Cu3N in Pm-3m, +1.6% biaxial strain in the (110) plane
functional: MS-B86bl
cell volume per atom: 14.0 Å³ per atom
experimental value: unstrained Cu3N (Pm-3m): volume = 13.87 Å³/atom (diffraction)

Ti3Ag in Pm-3n, no. 223
functional: r2SCAN meta-GGA
cell volume per atom: 16.7 Å³ per atom
experimental value: Ti3Ag (P4/mmm): volume = 17.31 Å³/atom (diffraction)

TiCuZnAl in F-43m, no. 216
functional: r2SCAN meta-GGA
cell volume per atom: 14.0 Å³ per atom

SnAs3 in Pmm2, no. 25
functional: HSEsol
cell volume per atom: 21.7 Å³ per atom

RbNaTeBr6 in P312
functional: r2SCAN meta-GGA
cell volume per atom: 39.0 Å³ per atom

SrRhAl4Si2 in P4/mmm, no. 123
functional: HSE12s
cell volume per atom: 18.2 Å³ per atom

MgZnIn2F6 in Fm-3m, no. 225
functional: PET-MAD-S 1.6 (machine-learned potential)
cell volume per atom: 13.8 Å³ per atom

theta-Al2O3, uniaxial strain ε = -1% along [010]
functional: MS-B86bl
cell volume per atom: 9.5 Å³ per atom
experimental value: unstrained Al2O3 (C2/m): volume = 9.37 Å³/atom (diffraction)

Co2NiGe3 in C2/m, no. 12
functional: PET-OMat-S (machine-learned potential)
cell volume per atom: 12.9 Å³ per atom

BaZnGe in P63/mmc, no. 194
functional: HSE06 hybrid DFT
cell volume per atom: 28.0 Å³ per atom
experimental value: volume = 27.68 Å³/atom (diffraction)

Y2PdAg in P4/mmm, no. 123, (110) in-plane biaxial strain of -1%
functional: DFT (PBEsol)
cell volume per atom: 21.7 Å³ per atom

SnSiGe2 in Pmm2, no. 25, at 3 gigapascals
functional: HSE06 hybrid DFT
cell volume per atom: 23.9 Å³ per atom

TiZrC in P3m1, no. 156
functional: PET-OMAD-S (machine-learned potential)
cell volume per atom: 14.9 Å³ per atom

NaGaTe2 in I4/mcm, no. 140
functional: HSE06 hybrid DFT
cell volume per atom: 29.0 Å³ per atom

cubic KTaO3, (110) in-plane biaxial strain of -1.5%
functional: DFT (PBEsol)
cell volume per atom: 12.5 Å³ per atom
experimental value: unstrained KTaO3 (Pm-3m): volume = 12.69 Å³/atom (298 K, diffraction)

Ti4B3C in Cm, no. 8
functional: r2SCAN meta-GGA
cell volume per atom: 10.2 Å³ per atom

MgTiZnGa in Pmmm, no. 47
functional: DFT (PBEsol)
cell volume per atom: 15.7 Å³ per atom

In5As2Sb3 in R3m, no. 160, (11-20) in-plane biaxial strain of +0.75%
functional: DFT (PBEsol)
cell volume per atom: 32.3 Å³ per atom

TiSi2-type RuAl2, uniaxial strain ε = +0.75% along [010]
functional: r2SCAN meta-GGA
cell volume per atom: 13.8 Å³ per atom

Mg2HgZn2Se5 in I-4m2, no. 119, at 1.5 gigapascals
functional: DFT-LDA
cell volume per atom: 23.7 Å³ per atom

Sc2SeSCl2 in Pmm2, no. 25
functional: rVV10
cell volume per atom: 24.1 Å³ per atom

Zr8Pd in I4/mmm, no. 139
functional: MACE-MPA-0 (machine-learned potential)
cell volume per atom: 22.1 Å³ per atom

Ca6TiS8 in Fm-3m, no. 225
functional: DFT (PBEsol)
cell volume per atom: 22.9 Å³ per atom

Tl3TeBr in C2/m, no. 12, (100) in-plane biaxial strain of -1.5%
functional: HSE06 hybrid DFT
cell volume per atom: 37.9 Å³ per atom